Calculated properties

We ran DFT-r2SCAN on a neutral Te vacancy (site 3 of 3) in Ag2AlTe3 [No. 9] (36-atom cell, from the pure elements) (remark: doubtful: it includes the strain energy of another functional's geometry) and found that its formation energy E_f is 1.6 eV.

We ran PBEsol+D3(BJ) on a neutral Ga vacancy (site 4 of 5) in Al2Ga5Sb7 [No. 160] (42-atom cell) (remark: doubtful) and found that its total spin moment m_s of the cell is 0.998 Bohr magnetons.

We ran HISS on S substituting for O in MgSeO4 [I-4] (1 in 16) and found that its theoretical width of the largest electronic gap close to E_F is 5.585 eV and its theoretical occupied-unoccupied gap is 5.585 eV.

We ran mBEEF on O5Sr2W [No. 5] and found that its ΔH_f is -2.9 eV/atom.

We ran SevenNet-0 (machine-learned potential) on Hf2CrSi2 [P4/mbm] (remark: without LO-TO splitting) and found that its maximum zone-center phonon frequency (no LO-TO splitting) is 471 cm^-1.

When GeSe4Sn [No. 15] is calculated with MACE-MPA-0+D3(BJ) (machine-learned potential), the B_0 is 28 GPa.

When a (110)-oriented surface of Co3Ir2 [No. 139] (5.6 Å film) is calculated with DFT-PBEsol, the γ_surf is 3.1 J m-2.

We ran DFT-HSE06 on a (100)-oriented surface of BiTeU [No. 129] (6.5 Å film) and found that its theoretical bandgap energy is 0.0 eV.

We ran DFT-HSE06 on O3OsTl [No. 148] and found that its theoretical bandgap energy is 0.2 eV.

When a neutral Ir-on-Te antisite in Zr6IrTe2 [P31m] (27-atom cell) is calculated with DFT-r2SCAN, the electronic density of states near the Fermi level (within about 0.4 eV) is 0.762 states/eV per atom.

We ran r²SCAN+SOC on Hf5N5Ti [No. 12] and found that its electronic density of states near the Fermi level (within about 0.4 eV) is 0.382 states/eV per atom.

When a (010)-oriented surface of Br2F3Tl5 [No. 12] (4.3 Å film) is calculated with HSE03+SOC, the theoretical bandgap energy is 3.8 eV.

We ran DFT-PBEsol on a (010)-oriented surface of BrCaI2K [No. 11] (6.9 Å film) and found that its ionization potential is 6.1 eV.

When CaLa2Si2 [No. 127] is calculated with DFT-r2SCAN, the electronic density of states near the Fermi level (within about 0.4 eV) is 0.443 states/eV per atom.

We ran TM on a (0001)-oriented surface of AsSe3Ti3 [No. 176] (8.8 Å film) and found that its work function Φ is 4.5 eV.

When a (11-20)-oriented surface of C2Ta2V [No. 166] (6.1 Å film) is calculated with DFT-PBEsol, the γ_surf is 3.7 J m-2.

We ran MVS on Ni5Pd [No. 164] and found that its magnetic moment per atom is 0.7 μB/atom.

We ran PET-OMat-S (machine-learned potential) on PtTe [No. 194] and found that its average volume per atom is 22 Å^3/atom. In experiments on it, the volume is 19.93 Å³/atom (diffraction).

We ran DFT-HSE06 on a (110)-oriented surface of orthorhombic Co2Si (8.8 Å film) and found that its work function Φ is 4.5 eV.

When a neutral Ca-on-Sb antisite (site 3 of 3) in Ca2Pd3Sb4Ti [No. 115] (30-atom cell, from the pure elements) is calculated with PET-OMat-S (machine-learned potential), the formation energy E_f is 3.1 eV.

We ran DFT (LDA) on a Pb-on-In substitution (site 4 of 4) in In2O5Si [No. 2] (1 in 8) (remark: doubtful: it includes the strain energy of another functional's geometry) and found that its substitution energy E_sub is 2.6 eV.

When Cr5Rh [No. 123] is calculated with DFT-PBEsol (remark: doubtful), the average volume per atom is 12 Å^3/atom.

We ran DFT-PBEsol on FeOPdTe [No. 129] and found that its B_0 is 113 GPa.

We ran DFT-PBEsol on the (100) surface of AgZn2BO4 [I-42m] (4.7 Å film) and found that its electron affinity χ is 5.2 eV.

We ran sX-LDA on AlGaSe4Te [No. 82] (remark: doubtful) and found that its conduction-band effective mass is 0.25 m₀.

When Nb substituting for Pt (next to 6 Te) in mitrofanovite Pt3Te4 [R-3m] (1 in 12) is calculated with DFT-PBEsol, the substitution energy E_sub is 1.3 eV.

When a sheet of FeNiSe4 [C2/m] (2 layers) is calculated with PBEsol+SOC, the magnetic moment per atom is 0.2 μB/atom.

When the (0001) surface of Sc4Co2Au [R-3m] (14.2 Å film) is calculated with DFT (LDA), the electronic density of states near the Fermi level (within about 0.2 eV) is 0.694 states/eV per atom.

When a (010)-oriented surface of Cs2Se [No. 43] (14.4 Å film) is calculated with HISS, the electron affinity χ is 0.7 eV.

We ran DFT-PBEsol on SnAt2 [P63mc] and found that its conduction-band effective mass is 0.18 m₀.

When a Se-on-Ir substitution in pyrite IrO2 (1 in 16) is calculated with DFT-r2SCAN, the electronic density of states near the Fermi level (within about 0.4 eV) is 0.568 states/eV per atom.

When P substituting for Te (site 3 of 4) in Cd5ZnS2Te4 [P1] (1 in 8) is calculated with SCAN+rVV10, the theoretical width of the largest electronic gap close to E_F is 0.747 eV and the theoretical occupied-unoccupied gap is 0.000 eV.